Relaxed structures from a DFT study of interstitial P in YF3 (Pnma)

They can include metastable forms and reference structures, such as a clean host or a free molecule. Learned potentials proposed many of the starting structures, and made any amorphous part.

A periodic cell (F72PY24, charge -2, atomic moments summing to 0.5 μB), relaxed in r2SCAN with forces of up to 0.39 eV/Å left:
97
Lattice="6.3732 -6.8609 4.3766 -6.3732 -6.8609 -4.3766 6.3732 0 -8.7532" pbc="T T T"
F 2.078 -6.448 -11.476
Y 2.235 -8.655 -10.765
F 1.003 -7.292 -9.339
F 5.114 -6.271 -9.291
F 2.951 -5.112 -9.182
Y 5.565 -1.754 -9.014
F 3.318 -8.498 -8.533
Y 0.858 -5.156 -8.456
F 5.186 -10.9 -8.418
F -1.051 -6.46 -8.216
F 5.359 -3.918 -8.192
F 8.604 -6.531 -7.153
F 6.024 -6.3 -7.195
F 2.152 -10.765 -7.128
F 8.656 -10.797 -7.101
F 2.162 -6.457 -7.15
F 8.356 -3.987 -7.089
P 6.331 -8.812 -6.986
F 2.171 -3.946 -6.976
F 0.128 -8.523 -6.931
F 6.442 -1.797 -6.927
Y 4.038 -12.04 -6.826
Y 4.126 -5.183 -6.771
Y 2.357 -8.601 -6.386
Y 2.356 -1.739 -6.273
F 6.234 -11.953 -6.178
Y 8.819 -8.641 -6.177
F -0.118 -5.175 -6.2
F -2.123 -7.32 -6.036
F 4.186 -2.968 -5.993
F 4.258 -0.45 -6.003
F 4.033 -9.985 -5.869
F 4.066 -7.281 -5.871
F 5.978 -4.618 -5.709
F 1.049 -9.9 -4.975
F -5.328 -7.319 -4.891
F 1.114 -7.317 -4.947
F 1.079 -3.014 -4.859
F 7.474 -7.274 -4.782
F 9.366 -5.253 -4.79
F -3.356 -5.209 -4.82
F 7.5 -2.924 -4.786
F 3.042 -12.121 -4.737
F 7.548 -9.87 -4.655
Y -0.816 -8.593 -4.695
F 3.125 -5.108 -4.723
Y 5.535 -1.757 -4.633
Y 5.483 -8.599 -4.512
Y 0.904 -5.158 -4.155
Y 0.841 -12.044 -4.075
F -3.156 -8.691 -4.118
Y 7.213 -5.157 -4.049
F 3.341 -1.706 -3.957
F 3.292 -8.613 -3.91
F 9.778 -8.6 -3.927
F -0.974 -6.438 -3.91
F -1.085 -3.915 -3.908
F 5.322 -10.774 -3.831
F -1.035 -10.747 -3.842
F 11.738 -6.501 -3.776
F 5.322 -6.421 -3.794
F 5.358 -3.763 -3.599
F 2.182 -10.759 -2.78
F 2.132 -13.326 -2.688
F 0.216 -8.615 -2.703
F 2.201 -6.446 -2.749
F 2.221 -3.855 -2.732
F 8.535 -6.452 -2.64
F 0.161 -1.751 -2.575
Y 4.026 -12.054 -2.459
F 6.522 -8.601 -2.464
Y -2.264 -5.255 -2.381
Y 4.049 -5.157 -2.43
F -2.238 -7.568 -2.161
F 0.083 -5.01 -2.039
Y 2.406 -8.627 -1.901
Y 2.35 -1.742 -1.905
F -0.126 -12.082 -1.843
F -2.278 -9.985 -1.766
F 6.266 -5.22 -1.755
F 4.272 -9.9 -1.681
F 4.264 -7.33 -1.638
F -2.014 -3.08 -1.628
F 4.248 -3.017 -1.606
F 1.029 -9.976 -0.725
F 1.07 -7.328 -0.679
Y -0.909 -8.609 -0.638
F 7.441 -7.332 -0.471
F 1.043 -3.028 -0.539
F 3.079 -5.162 -0.388
Y 5.541 -8.627 -0.239
Y 0.83 -5.253 0.114
Y 0.84 -11.98 0.296
F 3.368 -8.642 0.394
F 5.311 -6.469 0.517
Y 3.992 -5.228 1.901
F 4.336 -7.317 2.744

A periodic cell (F72PY24, charge +4, atomic moments summing to 0.8 μB), relaxed in r2SCAN with forces of up to 0.17 eV/Å left:
97
Lattice="6.3732 -6.8609 4.3766 -6.3732 -6.8609 -4.3766 6.3732 0 -8.7532" pbc="T T T"
F 2.082 -6.47 -11.525
Y 2.238 -8.641 -10.884
Y 5.426 -8.777 -9.321
F 1.161 -7.365 -9.27
F 3.053 -5.059 -9.156
Y 5.543 -1.694 -9.024
Y 0.846 -5.245 -8.53
F 5.505 -3.994 -8.263
F 5.276 -10.722 -8.188
F 3.521 -8.568 -8.194
F -0.991 -6.526 -8.219
F 5.256 -6.519 -8.043
F 8.378 -4.05 -7.257
F 8.504 -6.663 -7.238
F 8.465 -10.775 -7.067
F 2.298 -10.707 -7.058
F 6.509 -8.432 -7.138
F 2.324 -6.431 -7.063
F 1.987 -3.768 -7.121
F 0.205 -8.698 -6.985
Y 3.847 -4.834 -7.011
F 6.433 -1.712 -6.943
Y 4.115 -11.997 -6.684
P 6.3 -6.855 -6.66
Y 2.348 -8.595 -6.291
F -0.09 -5.174 -6.252
F 6.302 -12.055 -6.2
Y 8.887 -8.794 -6.25
Y 2.401 -1.633 -6.162
F -2.113 -7.354 -6.114
F 4.264 -2.934 -6.105
F 4.912 -7.276 -5.951
F 6.056 -5.284 -6.049
F 4.285 -0.412 -6.002
F 4.299 -9.746 -5.858
F 7.161 -7.215 -5.283
F 1.023 -7.297 -4.978
F 7.47 -3.05 -4.963
F 1.094 -9.886 -4.9
F 7.235 -9.706 -4.93
F -5.361 -7.276 -4.924
F 9.226 -5.261 -4.912
F 3.09 -5.167 -4.796
F -3.354 -5.133 -4.776
F 1.134 -3.004 -4.779
F 3.036 -12.044 -4.707
Y -0.835 -8.649 -4.738
Y 5.59 -1.728 -4.645
Y 0.816 -5.186 -4.19
F -3.04 -8.605 -4.08
Y 0.817 -11.983 -4.025
Y 5.292 -8.817 -4.008
F 9.669 -8.682 -4.035
F 3.164 -8.364 -4.048
F -1.111 -3.914 -4.034
F 3.361 -1.757 -4.013
F 5.303 -10.976 -3.933
F -1.086 -6.498 -3.945
F 11.614 -6.416 -3.862
Y 7.279 -5.01 -3.867
F 5.328 -3.893 -3.931
F -1.09 -10.735 -3.849
F 5.485 -6.486 -3.734
F 8.551 -6.456 -2.752
F 2.113 -13.275 -2.652
F 2.174 -10.704 -2.671
F 0.098 -8.663 -2.625
F 2.073 -6.417 -2.629
Y -2.403 -5.234 -2.625
F 0.125 -1.762 -2.55
Y 4.068 -5.172 -2.538
F 2.029 -4.003 -2.505
Y 4.027 -12.098 -2.433
F 6.638 -8.553 -2.383
F 4.373 -9.764 -1.985
F -0.259 -5.182 -1.984
Y 2.35 -1.698 -1.977
Y 2.3 -8.591 -1.872
F -0.211 -11.957 -1.796
F 6.278 -5.077 -1.781
F 4.225 -3.046 -1.754
F -2.35 -9.961 -1.72
F 4.265 -7.355 -1.742
F -2.225 -7.334 -1.676
F -2.034 -3.111 -1.701
F 0.853 -7.3 -0.603
F 1.022 -9.87 -0.498
F 1.098 -2.856 -0.499
F 7.466 -7.263 -0.438
F 3.25 -5.264 -0.422
Y 1.106 -5.038 -0.328
Y 5.571 -8.588 -0.212
Y 0.785 -12.044 0.234
F 3.332 -8.711 0.31
F 5.332 -6.477 0.546
Y 3.968 -5.24 1.881
F 4.235 -7.384 2.683

A periodic cell (F72PY24, charge +2, atomic moments summing to 0.6 μB), relaxed in r2SCAN:
97
Lattice="6.3732 -6.8609 4.3766 -6.3732 -6.8609 -4.3766 6.3732 0 -8.7532" pbc="T T T"
F 2.121 -6.448 -11.469
Y 2.307 -8.597 -10.703
F 1.045 -7.287 -9.305
Y 5.491 -8.713 -9.233
F 3.043 -5.087 -9.132
Y 5.584 -1.732 -8.97
Y 0.793 -5.128 -8.542
F 3.329 -8.602 -8.404
F 5.32 -10.723 -8.258
F -1.058 -6.424 -8.237
F 5.454 -4.025 -8.191
F 5.155 -6.615 -8.056
F 6.759 -8.596 -7.206
F 2.053 -6.376 -7.139
F 8.418 -3.997 -7.086
F 2.016 -3.772 -7.138
F 8.528 -10.752 -7.049
F 2.219 -10.679 -7.02
F 0.14 -8.582 -6.969
Y 3.817 -5.011 -6.887
F 6.495 -1.752 -6.924
Y 4.072 -11.984 -6.807
P 6.367 -6.873 -6.559
Y 2.323 -8.528 -6.318
F 6.256 -11.97 -6.211
Y 8.932 -8.709 -6.246
F -0.151 -5.128 -6.194
Y 2.359 -1.661 -6.238
F -2.129 -7.305 -6.056
F 4.223 -2.97 -6.087
F 4.332 -9.722 -6.049
F 4.26 -0.413 -6.043
F 4.017 -7.146 -5.852
F 5.997 -5.133 -5.939
F 7.609 -7.112 -5.062
F 1.051 -9.849 -4.92
F 7.295 -9.699 -4.946
F -5.31 -7.298 -4.898
F 1.048 -7.279 -4.916
F 1.075 -2.981 -4.871
F 7.432 -2.999 -4.878
F 3.054 -11.987 -4.767
F 3.015 -5.038 -4.756
Y -0.84 -8.601 -4.68
F -3.321 -5.144 -4.743
F 9.425 -5.119 -4.73
Y 5.534 -1.69 -4.646
Y 5.343 -8.618 -4.352
Y 0.844 -11.981 -4.079
Y 0.817 -5.147 -4.136
F -3.049 -8.595 -3.991
F 3.204 -8.613 -3.953
F 9.711 -8.636 -4.001
F 3.326 -1.716 -4.016
F 5.279 -10.771 -3.867
F -1.061 -6.462 -3.873
Y 7.262 -5.013 -3.905
F -1.071 -3.879 -3.887
F -1.048 -10.733 -3.839
F 5.44 -6.432 -3.792
F 11.706 -6.435 -3.831
F 5.311 -3.826 -3.836
F 2.134 -13.277 -2.703
F 2.147 -10.728 -2.696
F 2.126 -6.418 -2.683
F 8.524 -6.418 -2.712
F 0.118 -8.631 -2.581
F 2.085 -3.898 -2.639
F 0.154 -1.732 -2.563
F 6.544 -8.549 -2.513
Y -2.354 -5.199 -2.519
Y 4.027 -5.123 -2.504
Y 4.023 -12.026 -2.432
Y 2.355 -1.696 -1.951
Y 2.351 -8.598 -1.877
F -0.167 -5.172 -1.866
F -0.137 -12.001 -1.79
F 6.26 -5.091 -1.802
F -2.214 -9.903 -1.741
F 4.292 -9.823 -1.741
F -2.144 -7.301 -1.664
F 4.252 -7.303 -1.7
F 4.231 -2.993 -1.687
F -2.013 -3.087 -1.621
F 0.936 -7.288 -0.591
F 1.068 -9.898 -0.549
F 7.438 -7.26 -0.507
F 1.099 -2.95 -0.514
F 3.172 -5.11 -0.427
Y 5.56 -8.574 -0.245
Y 1.033 -5.102 -0.025
Y 0.845 -12.032 0.264
F 3.361 -8.678 0.376
F 5.327 -6.441 0.533
F 2.346 -6.57 1.476
Y 4.052 -5.194 1.936
F 4.322 -7.344 2.756

A periodic cell (F72PY24, charge +2, atomic moments summing to 0.6 μB), relaxed in r2SCAN:
97
Lattice="6.3732 -6.8609 4.3766 -6.3732 -6.8609 -4.3766 6.3732 0 -8.7532" pbc="T T T"
F 2.154 -6.4 -11.426
Y 2.558 -8.443 -10.622
F 0.921 -7.453 -9.322
Y 5.49 -1.579 -9.233
F 3.042 -5.204 -9.132
Y 5.585 -8.559 -8.97
Y 0.792 -5.164 -8.542
F 3.338 -8.516 -8.377
F 5.332 -10.717 -8.208
F -1.097 -6.38 -8.245
F 5.454 -6.266 -8.191
F 5.157 -3.677 -8.057
F 6.758 -1.695 -7.206
F 2.152 -10.734 -7.088
F 8.493 -10.703 -7.094
F 2.016 -6.519 -7.137
F 8.418 -6.295 -7.086
F 2.052 -3.916 -7.138
F 0.171 -8.603 -6.89
F 6.495 -8.54 -6.924
Y 3.817 -5.281 -6.886
Y 4.071 -12.029 -6.807
P 6.367 -3.418 -6.559
Y 8.68 -8.555 -6.327
Y 2.323 -1.764 -6.317
F 6.256 -12.042 -6.212
Y 2.36 -8.63 -6.238
F -0.151 -5.164 -6.194
F -2.082 -7.329 -6.118
F 4.225 -7.322 -6.086
F 4.26 -9.879 -6.041
F 4.333 -0.569 -6.049
F 5.998 -5.159 -5.939
F 4.017 -3.146 -5.853
F 7.609 -3.179 -5.061
F 1.064 -9.892 -4.883
F 7.419 -9.866 -4.928
F -5.307 -7.254 -4.927
F 1.076 -7.311 -4.87
F 7.434 -7.292 -4.877
F 1.048 -3.012 -4.914
F 3.053 -12.026 -4.767
F 3.016 -5.253 -4.756
F 9.424 -5.17 -4.731
F -3.322 -5.146 -4.743
Y -0.814 -8.577 -4.622
Y 5.535 -8.602 -4.646
Y 5.342 -1.673 -4.352
Y 0.843 -12.031 -4.079
Y 0.818 -5.145 -4.136
F 3.327 -8.576 -4.016
F 9.703 -8.553 -4.026
F -3.013 -8.474 -4.001
F 3.202 -1.679 -3.954
F 5.316 -10.728 -3.859
F -1.072 -6.412 -3.888
F 11.691 -6.429 -3.883
Y 7.263 -5.277 -3.905
F -1.06 -3.83 -3.874
F -1.046 -10.71 -3.845
F 5.313 -6.466 -3.834
F 5.439 -3.86 -3.793
F 2.146 -13.284 -2.696
F 2.134 -10.735 -2.704
F 2.127 -3.874 -2.682
F 0.154 -8.558 -2.563
F 6.514 -8.572 -2.592
F 8.592 -6.473 -2.644
F 2.085 -6.393 -2.638
F 0.117 -1.661 -2.581
Y 4.028 -5.169 -2.504
Y -2.355 -5.093 -2.52
Y 4.022 -11.987 -2.432
Y 2.355 -8.596 -1.95
F -0.167 -5.119 -1.866
Y 2.35 -1.693 -1.878
F -0.138 -12.011 -1.791
F 6.261 -5.199 -1.802
F 4.244 -9.848 -1.679
F 4.232 -7.299 -1.687
F -2.144 -2.991 -1.664
F 4.252 -2.987 -1.702
F -2.05 -9.807 -1.622
F -2.013 -7.204 -1.621
F 0.938 -3.002 -0.59
F 1.062 -9.855 -0.523
F 1.1 -7.342 -0.513
F 7.424 -7.302 -0.544
F 3.174 -5.18 -0.427
Y 5.533 -8.552 -0.303
Y 1.034 -5.189 -0.026
Y 0.843 -11.98 0.264
F 3.325 -8.558 0.385
F 5.325 -6.419 0.538
F 2.346 -3.721 1.476
Y 4.052 -5.097 1.935
F 4.159 -7.249 2.637

A periodic cell (F72PY24, atomic moments summing to 0.6 μB), relaxed in r2SCAN with forces of up to 0.13 eV/Å left:
97
Lattice="6.3732 -6.8609 4.3766 -6.3732 -6.8609 -4.3766 6.3732 0 -8.7532" pbc="T T T"
F 2.066 -6.366 -11.463
Y 2.288 -8.548 -10.714
Y 5.481 -8.503 -9.301
F 1.014 -7.261 -9.318
F 3.052 -5.106 -9.146
Y 5.604 -1.743 -8.992
F 5.119 -11.001 -8.548
F 3.235 -8.557 -8.507
Y 0.844 -5.106 -8.506
F 5.29 -6.459 -8.234
F -1.046 -6.405 -8.216
F 5.338 -3.883 -8.197
F 7.15 -8.216 -7.393
F 2.097 -10.748 -7.161
F 2.112 -6.42 -7.157
F 8.48 -10.649 -7.057
F 8.619 -6.383 -7.065
F 8.488 -3.86 -7.072
F 0.113 -8.558 -6.963
F 2.144 -3.884 -7.003
Y 3.959 -12.096 -6.897
F 6.492 -1.736 -6.931
P 5.75 -9.099 -6.761
Y 4.01 -5.163 -6.815
Y 2.297 -8.561 -6.379
F 6.166 -11.948 -6.206
F 6.224 -5.188 -6.186
F -0.142 -5.114 -6.16
Y 2.38 -1.749 -6.195
Y 8.857 -8.529 -6.084
F 4.038 -9.976 -5.969
F -2.115 -7.278 -6.044
F 4.274 -3.008 -6.019
F 4.226 -0.438 -6
F 4.072 -7.249 -5.878
F 1.057 -9.857 -4.963
F 1.053 -7.271 -4.957
F -5.292 -7.283 -4.881
F 7.336 -7.307 -4.857
F 7.395 -2.989 -4.92
F 3.031 -12.051 -4.778
F 9.331 -5.26 -4.782
F 1.065 -2.992 -4.808
F 7.563 -9.819 -4.705
Y -0.824 -8.559 -4.681
F -3.34 -5.095 -4.745
F 3.034 -5.067 -4.75
Y 5.537 -1.701 -4.639
Y 5.402 -8.511 -4.215
Y 0.855 -11.995 -4.101
Y 0.842 -5.142 -4.087
Y 7.172 -5.139 -4.117
F -3.057 -8.536 -4.022
F 3.336 -1.726 -3.971
F -1.036 -10.711 -3.871
F 3.216 -8.609 -3.921
F 9.774 -8.545 -3.916
F -1.05 -6.41 -3.859
F -1.071 -3.844 -3.85
F 5.318 -10.725 -3.831
F 11.733 -6.529 -3.778
F 5.272 -6.339 -3.809
F 5.315 -3.829 -3.817
F 2.191 -6.422 -2.763
F 2.163 -13.28 -2.687
F 2.165 -10.716 -2.714
F 0.183 -8.576 -2.667
F 8.453 -6.481 -2.691
F 2.121 -3.853 -2.66
Y -2.386 -5.092 -2.496
F 0.153 -1.719 -2.517
Y 4.034 -12.008 -2.443
F 6.57 -8.569 -2.386
Y 4.012 -5.098 -2.414
F -0.072 -12.04 -1.869
Y 2.363 -8.571 -1.862
Y 2.361 -1.695 -1.896
F -2.168 -9.789 -1.813
F -2.208 -7.219 -1.76
F 6.229 -5.151 -1.782
F -0.175 -5.103 -1.8
F 4.287 -9.822 -1.684
F 4.282 -7.313 -1.693
F 4.242 -2.97 -1.655
F -2.083 -2.992 -1.625
F 1.024 -7.174 -0.728
F 0.971 -9.862 -0.591
F 1.092 -3.003 -0.485
F 7.452 -7.296 -0.433
F 3.05 -5.13 -0.373
Y 5.541 -8.556 -0.189
Y 0.794 -11.98 0.262
Y 0.843 -5.163 0.295
F 3.349 -8.566 0.42
F 5.298 -6.411 0.522
Y 4.061 -5.114 1.943
F 4.342 -7.275 2.76

A periodic cell (F72PY24, charge -2, atomic moments summing to 0.5 μB), relaxed in r2SCAN:
97
Lattice="6.3732 -6.8609 4.3766 -6.3732 -6.8609 -4.3766 6.3732 0 -8.7532" pbc="T T T"
F 2.132 -6.448 -11.529
Y 2.325 -8.586 -10.696
F 1.018 -7.19 -9.541
F 3.034 -5.137 -9.174
Y 5.533 -1.752 -9.051
Y 5.471 -8.591 -8.976
Y 0.841 -5.193 -8.493
F 3.252 -8.539 -8.401
F -1.13 -6.353 -8.346
F 5.296 -6.447 -8.271
F 5.308 -3.903 -8.28
F 5.265 -10.745 -8.182
F 0.41 -8.027 -7.429
F 2.307 -10.713 -7.252
F 8.499 -10.748 -7.091
F 8.476 -6.47 -7.075
F 2.195 -6.396 -7.132
F 2.117 -3.878 -7.124
F 8.482 -3.9 -7.115
F 6.486 -1.793 -6.999
F 6.495 -8.605 -6.932
Y 4.02 -5.17 -6.856
Y 4.017 -12.032 -6.743
Y -2.241 -5.225 -6.743
Y 2.242 -8.62 -6.352
Y 8.724 -8.622 -6.288
F 6.225 -5.174 -6.287
Y 2.336 -1.746 -6.304
F 6.248 -11.95 -6.198
F 4.203 -7.379 -6.153
F -0.073 -5.226 -6.205
F 4.213 -3.02 -6.112
F 4.215 -9.89 -5.979
F 0.324 -9.721 -5.965
F -1.983 -7.421 -6.042
F 4.227 -0.476 -6.003
F 1.008 -3.067 -4.975
F 7.426 -2.99 -4.956
F 7.426 -9.893 -4.912
F -5.338 -7.319 -4.91
F 1.012 -7.345 -4.938
F 7.428 -7.345 -4.921
F 2.969 -5.17 -4.822
F 9.457 -5.183 -4.839
Y 5.52 -8.588 -4.677
Y 5.538 -1.724 -4.7
F 3.052 -11.939 -4.599
F -3.22 -5.253 -4.642
Y -0.828 -8.693 -4.492
Y 7.262 -5.17 -4.236
F 5.2 -6.445 -4.1
Y 0.8 -5.185 -4.123
F 9.707 -8.689 -4.013
F -3.08 -8.594 -3.986
F 5.27 -3.841 -3.974
F 3.377 -1.821 -3.966
F 1.271 -9.699 -3.872
F 3.426 -8.539 -3.949
F -1.047 -3.889 -3.862
F 5.369 -10.724 -3.79
F -1.047 -6.461 -3.836
F 11.702 -6.47 -3.774
Y 0.902 -12.043 -3.737
F -1.069 -10.759 -3.689
F 8.712 -6.554 -2.875
F 2.011 -6.507 -2.754
F 2.035 -3.89 -2.748
F 2.276 -13.416 -2.608
F 6.51 -8.524 -2.572
Y 3.939 -5.213 -2.572
Y -2.353 -5.172 -2.474
F 0.124 -1.79 -2.534
F -0.079 -8.454 -2.34
F 2.233 -10.99 -2.23
Y 2.254 -8.685 -2.009
Y 2.377 -1.797 -1.901
P 6.403 -5.372 -1.766
F -0.162 -5.18 -1.802
F -0.214 -12.048 -1.667
F 4.284 -9.879 -1.651
F 4.08 -7.371 -1.652
F -2.13 -3.037 -1.683
F -2.205 -9.877 -1.621
F -2.216 -7.286 -1.644
F 4.13 -3.101 -1.597
F 0.981 -9.869 -0.465
F 1.083 -7.345 -0.475
F 1.061 -3.041 -0.519
F 2.999 -5.212 -0.396
Y 5.527 -8.547 -0.296
F 7.558 -7.465 -0.332
Y 0.831 -5.198 0.241
Y 0.82 -12.024 0.322
F 3.364 -8.638 0.457
F 5.337 -6.545 0.727
Y 3.971 -5.195 1.905
F 4.193 -7.326 2.787

A periodic cell (F72PY24, charge -4, atomic moments summing to 0.7 μB), relaxed in r2SCAN:
97
Lattice="6.3732 -6.8609 4.3766 -6.3732 -6.8609 -4.3766 6.3732 0 -8.7532" pbc="T T T"
F 2.147 -6.499 -11.538
Y 2.399 -8.574 -10.633
F 2.91 -5.183 -9.309
F 1.114 -7.283 -9.242
Y 5.551 -8.559 -9.013
Y 5.499 -1.767 -8.971
F 3.329 -8.617 -8.373
Y 0.893 -5.022 -8.365
F -0.982 -6.457 -8.166
F 5.362 -6.398 -8.216
F 5.335 -3.904 -8.212
F 5.376 -10.715 -8.11
F 8.499 -10.768 -7.177
F 6.69 -8.547 -7.178
F 8.599 -6.442 -7.219
F 2.238 -6.447 -7.068
F 2.483 -4.001 -7.092
F 8.565 -3.806 -7.138
F 2.168 -10.783 -7.031
F 0.154 -8.604 -6.931
F 6.577 -1.732 -6.937
Y 4.153 -12.005 -6.688
Y 4.233 -5.243 -6.568
Y 2.395 -8.593 -6.288
Y 8.726 -8.628 -6.313
F 6.497 -5.07 -6.318
Y 2.295 -1.717 -6.304
F 4.331 -7.501 -6.214
F -0.136 -5.143 -6.195
F 6.333 -12.102 -6.13
F -2.221 -7.302 -6.058
F 4.216 -9.891 -5.96
F 4.405 -3.019 -6.015
F 4.312 -0.482 -5.958
F 7.354 -9.924 -5.148
F 7.447 -7.29 -5.083
F 0.999 -7.291 -4.959
F 9.432 -4.995 -4.87
F 0.993 -3.043 -4.915
F 7.497 -2.99 -4.874
F 1.213 -9.766 -4.793
Y -0.875 -8.728 -4.761
F -3.311 -5.132 -4.752
F 2.912 -5.07 -4.757
F 3.067 -12.189 -4.725
Y 5.619 -1.724 -4.642
F 5.088 -6.097 -4.539
Y 5.596 -8.48 -4.34
Y 0.771 -5.163 -4.106
Y 7.325 -5.234 -4.116
F 5.18 -10.842 -3.954
F 9.674 -8.732 -3.973
F 3.323 -8.42 -4.028
F 3.476 -1.818 -3.995
F -1.097 -6.465 -3.884
F -1.107 -3.898 -3.875
F -2.891 -8.57 -3.815
F 5.4 -3.843 -3.829
F 11.728 -6.478 -3.75
F -0.958 -10.686 -3.594
F 9.015 -6.498 -3.06
F 6.922 -9.581 -2.901
F 2.174 -10.72 -2.792
F 2.08 -6.405 -2.791
F 1.989 -3.871 -2.732
F 0.057 -8.505 -2.619
F 2.061 -13.109 -2.535
Y 3.996 -12.016 -2.46
Y -2.38 -5.174 -2.492
Y 4.097 -5.171 -2.441
F -0.107 -1.819 -2.432
P 6.382 -6.871 -2.188
Y 2.155 -1.644 -2.183
Y 2.236 -8.604 -2.066
F -0.185 -5.154 -1.813
F 4.219 -9.826 -1.718
F 3.906 -2.885 -1.66
F -0.297 -12.065 -1.569
F -2.108 -9.842 -1.57
F -2.129 -7.251 -1.587
F -2.175 -3.084 -1.607
F 5.84 -4.162 -1.465
F 3.745 -7.253 -1.309
F 1.017 -9.894 -0.64
F 1.037 -7.271 -0.623
F 1.058 -2.984 -0.536
F 1.03 -0.49 -0.534
F 3.093 -5.015 -0.396
Y 5.439 -8.514 -0.258
Y 7.168 -5.267 -0.03
F 7.675 -7.648 0.165
Y 0.894 -5.122 0.222
Y 0.841 -12.05 0.265
F 3.338 -8.755 0.505
F 5.318 -6.458 0.711
Y 4.04 -5.122 1.942
F 4.167 -7.307 2.848
